Calculated properties

rhombohedral ZnGaInO$_4$ [#160] was studied in LDA, where its V/N equals 11.4 Å3/atom.
orthorhombic ordered Zn$_{0.5}$Cd$_{0.5}$S$_{0.25}$Se$_{0.25}$Te$_{0.5}$ [#25] was studied in Stillinger-Weber (force field), where its V/N equals 27.2 Å3/atom.
Within GGA-PBE, orthorhombic Al$_2$CuCo [#65] (remark: doubtful: it includes the strain energy of another functional's geometry) is found to have a formation enthalpy of -0.20 eV/atom.
The (110) surface of zinc blende ZnSe (thickness t = 10.0 Å) was studied in HSEsol, where its CBM depth below vacuum equals 3.53 eV. As measured, it has an electron affinity of 4.12 eV ((110) face, photoemission ionisation energy minus band gap).
Substitutional In on the Hg site (In$_{Hg}$) (site 1 of 2) in trigonal Hg$_2$CdS$_3$ [#156] (on 1 of 8 sublattice sites) was studied in GGA-PBEsol, where its lattice constant a equals 4.168 angstrom, its c-axis length equals 10.19 angstrom, its average distance from the impurity site to the 4 nearest atoms equals 2.507 angstrom and its change in cell volume per atom equals 1.026 %.
Within r²SCAN, monoclinic SnSi$_5$ [#11] is found to have a Sn–neighbour distance averaged over the 4 closest atoms of 2.569 angstrom.
monoclinic ordered Hf$_{0.6}$Zr$_{0.4}$S$_2$ [#12] was studied in vdW-DF-C09 (remark: doubtful: it includes the strain energy of another functional's geometry), where its formation enthalpy equals -1.85 eV/atom.
Within r²SCAN, orthorhombic ordered InP$_{0.25}$As$_{0.5}$Sb$_{0.25}$ [#25] (remark: doubtful: it includes the strain energy of another functional's geometry) is found to have a formation enthalpy of -0.33 eV/atom.
Within SevenNet-l3i5 (machine-learned potential), rhombohedral Sc$_4$O$_3$Se$_3$ [#155] is found to have a formation enthalpy of -2.34 eV/atom.
Within GGA-PBE, orthorhombic SnZr$_2$PbO$_8$ [#35] (remark: doubtful: it includes the strain energy of another functional's geometry) is found to have a formation enthalpy of -2.22 eV/atom.
orthorhombic AlCsSO [#74] was studied in LDA (remark: doubtful: the cell and its end members may not have kept one structure), where its ΔE$_{mix}$ vs. Fd$\bar{3}$m CsAlO$_2$ and Fd$\bar{3}$m CsAlS$_2$ equals -66.06 meV atom⁻¹.
Substitutional Bi on the Sn site (Bi$_{Sn}$) (site 2 of 2) in trigonal NbSn$_2$TiS$_8$ [#156] (on 1 of 6 sublattice sites) was studied in PBE+D3(BJ), where its substitutional energy equals 1.57 eV.
Within MACE-MPA-0 (machine-learned potential), tetragonal SnSi$_2$Ge$_3$ [#119] is found to have a C$_{44}$ of 33.75 GPa, a Poisson's ratio ν$_H$ in the Hill approximation of 0.308, an estimated Vickers hardness (empirical correlation) of 4.251 GPa, a longitudinal wave velocity of the polycrystalline aggregate of 4.717 km/s, a transverse sound velocity v$_t$ of the polycrystalline aggregate of 2.486 km/s and a Debye temperature Θ$_D$ from the average sound velocity of 287.4 K.
Within GGA-PBE, a (001) surface slab of Pd (roughly 10 angstroms thick) is found to have a density of states within about 0.2 eV of the Fermi energy of 2.179 states/eV per atom.
Within GGA-PBEsol, the (001) surface of anatase HfO$_2$ (thickness t = 7.8 Å) is found to have a surface energy per unit area of 1.36 J/m².
post-perovskite IrCaO$_3$ was studied in GGA-PBEsol (remark: doubtful), where its maximum local spin moment equals 0.177 μB.
MnSiSb2 [P3m1] was studied in LDA, where its density of states within about 0.2 eV of the Fermi energy equals 0.453 states/eV per atom, its mean magnitude of the group velocity on the Fermi surface equals 4.373 10⁵ m/s, its spin polarization around the Fermi energy equals -30.41 % and its maximum local spin moment equals 3.988 μB.
Within PET-OMat-S (machine-learned potential), a neutral Ti monovacancy (V$_{Ti}$) in cubic Ti$_2$Ni [#225] (24-atom supercell, Ni-rich conditions) is found to have a formation energy E$_f$ of 1.11 eV.
Within GGA-PBEsol, substitutional O on the N site (O$_{N}$) in willemite-II Si$_3$N$_4$ [#220] (on 1 of 16 sublattice sites) is found to have a lattice constant a of 6.490 angstrom, an average distance from the impurity site to the 3 nearest atoms of 1.825 angstrom and a change in cell volume per atom of 0.783 %.
Within GGA-PBEsol, substitutional Mg on the Sc site (Mg$_{Sc}$) (site 3 of 3) in monoclinic AlSc$_5$N$_6$ [#10] (x_Mg = 20%) is found to have a lattice constant a of 5.394 angstrom, a cell length b of 3.111 angstrom, a c-axis length of 7.621 angstrom, an average distance from the impurity site to the 6 nearest atoms of 2.266 angstrom and a change in cell volume per atom of -0.860 %.
A neutral B monovacancy (V$_{B}$) (9-fold site) in orthorhombic FeTiB$_2$ [#31] (vs. pure elements, 32 atoms/cell) was studied in GGA-PBE (remark: not the ground state), where its formation energy E$_f$ equals 2.27 eV.
orthorhombic Co$_4$MgCaO$_8$ [#38] was studied in LDA, where its maximum zone-centre vibrational frequency of the computational cell equals 675.5 cm-1.
The (001) surface of cubic Co [#227] (thickness t = 7.6 Å) was studied in GGA-PBE, where its mean distance to the closest neighbouring atom equals 2.342 angstrom, its distance between the top and bottom atomic planes of the slab equals 6.466 angstrom and its shortest nearest-neighbor distance equals 2.183 angstrom.
A neutral In self-interstitial (In$_{i}$) in trigonal AlIn$_2$P$_3$ [#156] (24-atom supercell) was studied in LDA (remark: doubtful), where its M$_{tot}$ per cell equals 0.000 μB and its maximum local spin moment equals 0.000 μB.